| Formula | Symmetry | experiment | Theory | Remark | Result |
|---|---|---|---|---|---|
| cubic zinc telluride (111)B on a trigonal SrMg$_{2}$As$_{2}$ (0001) substrate, coincidence cell 3 | - | - | r²SCAN+rVV10 | - | work of separation 0.956 J/m²; shortest distance across 2.32 Å; interface dipole 0.690 eV |
| zinc-blende ZnS | F-43m | shear modulus = 30.9 GPa (isotropic average of measured elastic constants), Young's modulus = 75 GPa (zincblende) | r²SCAN | - | shear modulus 36 GPa; Young's modulus 93 GPa |
| P4/mcc TaTe4(100) on P21/c ZrO2(11-1) | - | - | r²SCAN+rVV10 | - | shortest distance across 3.13 Å; interface dipole -0.505 eV |
| cubic calcium selenide (100)/rhombohedral Ca$_{2}$AsI (10$\bar{1}$4) junction | - | - | r²SCAN+rVV10 with HSE06 band edges | - | valence offset (film less substrate) -0.799 eV; conduction offset (film less substrate) -0.0574 eV |
| lead(II) oxide/molybdenum diselenide van der Waals heterostructure | - | - | r²SCAN+rVV10 with HSE06 band edges | - | electron barrier from the lower sheet into the upper 1.85 eV |
| cubic calcium (111) on a rhombohedral bismuth telluride (0001) substrate | - | - | r²SCAN+rVV10 | - | shortest distance across 3.03 Å; interface dipole -0.873 eV |
| Nb3Mo5 | P4/mmm | - | r²SCAN | - | net moment 0.00 μB/atom |
| palladium diselenide/indium monoselenide van der Waals heterostructure | - | - | r²SCAN+rVV10 with HSE06 band edges | - | electron barrier from the lower sheet into the upper 0.385 eV |
| cubic iron (110) on a hexagonal silver cobalt oxide (10$\bar{1}$0) substrate | - | - | r²SCAN+rVV10 | this method failed a lab check: work of separation | work of separation 2.73 J/m² |
| polar orthorhombic zirconia (100) contacted by cubic V$_{3}$Sn (100) | - | - | r²SCAN+rVV10 with HSE06 band edges | this method failed a lab check: a barrier's change between two metals on one substrate | electron barrier 1.28 eV; hole barrier 4.22 eV |
| rhombohedral KLaTe$_{2}$ (10$\bar{1}$4) on a tetragonal tin dioxide (100) substrate, coincidence cell 2 | - | - | r²SCAN+rVV10 | - | work of separation 1.00 J/m²; shortest distance across 2.30 Å; interface dipole -1.58 eV |
| trigonal SrZn$_{2}$P$_{2}$ (0001)/cubic strontium fluoride (111) junction | - | - | r²SCAN+rVV10 with HSE06 band edges | - | valence offset (film less substrate) 5.82 eV; conduction offset (film less substrate) -1.80 eV |